Calculated properties

Al3PAsSb [P3m1], shear strain of +1.5% between the [0001] and [11-20] directions; r²SCAN (remark: without LO-TO splitting); highest zone-center phonon frequency 433 cm-1
ordered AlTe0.5Se0.5 [R3m]; CHGNet 0.3.0+D3(BJ) (machine-learned potential); elastic constant C11 39.92 GPa; elastic constant C12 30.12 GPa; elastic constant C13 23.49 GPa; elastic constant C33 72.35 GPa; elastic constant C44 -18.67 GPa
CuMgSe2 [R3m], uniaxial ε_[0001] = +2%, ε_⊥ = 0; RPBE; density of states within about 0.2 eV of the Fermi level 0.730 states/eV per atom; mean Fermi velocity 2.927 10⁵ m/s; energy relative to the unstrained cell 2.100 meV/atom; uniaxial stress, positive in tension 1.313 GPa
SrMn2As2 [P-3m1], -0.8% isotropic strain within the (0001) plane; GGA-PBE; theoretical band gap 0.00 eV
anti-K2NiF4-type Ba4As2O; GGA-PBEsol; theoretical band gap 0.54 eV
BaY2MnO5 [Immm], -0.8% [100] uniaxial strain; GGA-PBEsol; net magnetic moment 0.46 μB/atom
Cu2CoSiTe4 [I-42m]; GGA-PBEsol (remark: not the ground state); density of states within about 0.2 eV of the Fermi level 0.617 states/eV per atom; spin polarisation near the Fermi level -46.91 %; largest spin moment on one atom 1.833 μB
InGaAs2 [Cm], Cm order with 39% unlike pairs; GGA-PBEsol; density 5.466 g/cm³; mean distance to the nearest neighbour 2.513 Å; lattice constant a 13.76 Å; lattice constant b 4.150 Å; lattice constant c 11.79 Å; β of the conventional cell 115.2 °
CsNi2P6O18 [C2/m]; PBE+U; formation energy -2.42 eV/atom
ordered Hf0.25Ti0.75GeSi [C2]; GGA-PBEsol; volume 15.1 Å³/atom
SnTiSe2Te2 [P3m1]; rev-vdW-DF2; formation energy -0.42 eV/atom
TaVMoO8 [Cm], -4.5% equibiaxial strain in (100), other strain components zero; r²SCAN; hole mass (harmonic mean over directions) 1.971 m_e; energy relative to the unstrained cell 69.59 meV/atom; mean in-plane stress, positive in tension -20.51 GPa
KLaTe2 [R-3m], +3% uniaxial strain along [1-100]; MACE-MPA-0 (machine-learned potential); energy relative to the unstrained cell 5.030 meV/atom; uniaxial stress, positive in tension 1.346 GPa
Co3Ni2Si10 [I4/mmm]; MACE-MPA-0 (machine-learned potential); shear modulus (Hill average) 67.64 GPa; Young's modulus (Hill average) 181.4 GPa; elastic constant C11 298.0 GPa; elastic constant C12 108.1 GPa; elastic constant C13 165.1 GPa; elastic constant C33 242.4 GPa
NiPS3 [C2/m]; DFT-LDA (remark: not the ground state); density of states within about 0.2 eV of the Fermi level 0.624 states/eV per atom; largest spin moment on one atom 0.000 μB; vs measured: ordered moment = 1.05 μB (monoclinic layered honeycomb, for Ni, quoted from earlier experiment)
Li2CrGeO5 [Pmn2_1]; PBE+U; formation energy -2.18 eV/atom
W3MoO12 [Pmm2], +2.25% biaxial strain in the (001) plane; GGA-PBE; lattice constant a 5.467 Å; lattice constant b 10.94 Å; lattice constant c 3.940 Å; density 5.915 g/cm³; mean distance to the nearest neighbour 1.856 Å; shortest distance from W to its first shell of neighbours 1.782 Å
SnGe3SeTe3 [Cm], +1% biaxial strain in the (001) plane; AM05 (remark: doubtful); mean electron effective mass 0.22 m_e
Mo2Ga5 [P4/mbm]; optB88-vdW; density of states within about 0.4 eV of the Fermi level 0.499 states/eV per atom
CuSnO3 [R-3]; SevenNet-0 (machine-learned potential); formation energy -1.09 eV/atom
In5S5Cl [P2_1/m], +2.25% isotropic strain within the (001) plane; PET-MAD-S 1.6 (machine-learned potential); energy relative to the unstrained cell 4.573 meV/atom; mean in-plane stress, positive in tension 1.280 GPa
ScBiMn2O6 [R3], +3.6% uniaxial strain along [0001]; GGA-PBEsol; lattice constant a 5.287 Å; lattice constant c 14.33 Å; density 6.603 g/cm³; mean distance to the nearest neighbour 2.019 Å; shortest distance from Sc to its first shell of neighbours 2.109 Å; longest distance from Sc to its first shell of neighbours 2.165 Å
Ni2P2S3Se3 [R3]; SCAN; net magnetic moment 0.00 μB/atom
Zn3TlPAs2 [P-6m2]; r²SCAN; volume 21.7 Å³/atom
ScNbH2 [Pmmm], +2.4% uniaxial strain along [100], other dimensions held; GGA-PBEsol (remark: without LO-TO splitting); highest zone-center phonon frequency 1419 cm-1
Ag3Bi2SbS6 [P-3m1]; RPBE+D3; formation energy -0.30 eV/atom
TlAlSSe [R3m], +2.25% equibiaxial strain in (0001), other strain components zero; GGA-PBEsol; lowest optical phonon at the zone centre (negative if imaginary) 41.18 cm⁻¹
Ga4P2AsSb [Amm2], +3% uniaxial strain along [100], other dimensions held; GGA-PBE; energy relative to the unstrained cell 7.539 meV/atom; uniaxial stress, positive in tension 3.269 GPa
ZrAg5 [F-43m]; GGA-PBEsol; density 9.772 g/cm³; mean distance to the nearest neighbour 2.816 Å; lattice constant a 7.540 Å; mean distance from the Ag site to its first shell of neighbours 2.864 Å
B2NAs [R3m]; PET-MAD-S 1.6 (machine-learned potential); formation energy 0.08 eV/atom
MnO [I-4m2]; PBE+U; net magnetic moment 0.00 μB/atom
HfPtS2Se2, 2D sheet, in-plane strain: +0.8%, biaxial; r²SCAN; mean distance to the nearest neighbour 2.479 Å; height between the outermost atoms 3.142 Å; shortest distance from Pt to its first shell of neighbours 2.423 Å; longest distance from Pt to its first shell of neighbours 2.537 Å